[r2SCAN] Ca2ZnPN [P21/m]: ω_max = 675 cm^-1, highest LO phonon frequency at Γ = 675 cm^-1, average phonon frequency = 243 cm^-1, ΘD from the first moment of the phonon DOS = 467 K, largest phonon band gap = 169 cm^-1, zero-point energy = 45.3 meV per atom
[r2SCAN] BaAl4O7 [Pmn2_1]: ω_max = 979 cm^-1, highest LO phonon frequency at Γ = 979 cm^-1, average phonon frequency = 451 cm^-1, ΘD from the first moment of the phonon DOS = 866 K, largest phonon band gap = 46 cm^-1, zero-point energy = 84.0 meV per atom
[r2SCAN] silver thiogallate (AgGaS2) [Pna2_1]: ω_max = 392 cm^-1, highest LO phonon frequency at Γ = 392 cm^-1, average phonon frequency = 194 cm^-1, ΘD from the first moment of the phonon DOS = 372 K, largest phonon band gap = 42 cm^-1, zero-point energy = 36.1 meV per atom [experimental value: AgGaS2 (I-42d): Debye temperature 255 K]
[r2SCAN] PdBe5 [F-43m]: ω_max = 872 cm^-1, average phonon frequency = 446 cm^-1, ΘD from the first moment of the phonon DOS = 856 K, largest phonon band gap = 98 cm^-1, zero-point energy = 83.0 meV per atom, specific heat at constant volume at 298 K = 0.674 J/g·K
[r2SCAN] parsonsite (Pb2UO2(PO4)2): ω_max = 1129 cm^-1, highest LO phonon frequency at Γ = 1129 cm^-1, average phonon frequency = 413 cm^-1, ΘD from the first moment of the phonon DOS = 793 K, largest phonon band gap = 174 cm^-1, zero-point energy = 76.9 meV per atom
[r2SCAN] Ag4TeO5 [I4/m] (remark: may be too low, without LO-TO splitting): ω_max = 761 cm^-1
[r2SCAN+rVV10] vanadium pentafluoride (VF5) [P2_12_12_1]: ω_max = 860 cm^-1, highest LO phonon frequency at Γ = 860 cm^-1, average phonon frequency = 342 cm^-1, ΘD from the first moment of the phonon DOS = 657 K, largest phonon band gap = 154 cm^-1, zero-point energy = 63.7 meV per atom
[r2SCAN+rVV10] BaAg2SnSe2S2 [C2]: ω_max = 361 cm^-1, highest LO phonon frequency at Γ = 361 cm^-1, average phonon frequency = 135 cm^-1, ΘD from the first moment of the phonon DOS = 259 K, largest phonon band gap = 67 cm^-1, zero-point energy = 25.1 meV per atom